Ba$_{3}$SrNb$_{2}$O$_{9}$ in P6$_{3}$/mmc / r²SCAN (remark: has imaginary modes; without LO-TO splitting) / ω$_{max}$(Γ) 839 cm^-1
Hf$_{2}$Ru$_{3}$Sb$_{2}$ in R3m / r²SCAN (remark: without LO-TO splitting) / ω$_{max}$(Γ) 225 cm^-1
tychite (Na$_{6}$Mg$_{2}$(CO$_{3}$)$_{4}$(SO$_{4}$)) / r²SCAN (remark: without LO-TO splitting) / ω$_{max}$(Γ) 1558 cm^-1
Na$_{5}$CoO$_{2}$S in P4/mmm / r²SCAN (remark: without LO-TO splitting) / ω$_{max}$(Γ) 757 cm^-1
hexagonal ErH3 / r²SCAN (remark: has imaginary modes; without LO-TO splitting) / ω$_{max}$(Γ) 1430 cm^-1
RuSiP3O11 in R-3c / r²SCAN (remark: without LO-TO splitting) / ω$_{max}$(Γ) 1319 cm^-1
ordered Mg$_{0.5}$Cd$_{0.5}$O in R-3m / r²SCAN (remark: without LO-TO splitting) / ω$_{max}$(Γ) 517 cm^-1
CoGaV$_{3}$Se$_{8}$ in R3m / r²SCAN (remark: without LO-TO splitting) / ω$_{max}$(Γ) 338 cm^-1
α-Zn$_{2}$V$_{2}$O$_{7}$ in C2/c / r²SCAN (remark: without LO-TO splitting) / ω$_{max}$(Γ) 980 cm^-1
K$_{3}$NpO$_{4}$ in P2/c / r²SCAN (remark: without LO-TO splitting) / ω$_{max}$(Γ) 620 cm^-1
Ba$_{2}$CoNbO$_{6}$ in I4/mmm / r2SCAN+U (remark: without LO-TO splitting) / ω$_{max}$(Γ) 768 cm^-1
scheelite ErVO$_{4}$ / r²SCAN (remark: without LO-TO splitting) / ω$_{max}$(Γ) 849 cm^-1 [lab value: ErVO4 (I41/amd): highest zone-centre phonon = 890 cm⁻¹ (Raman)]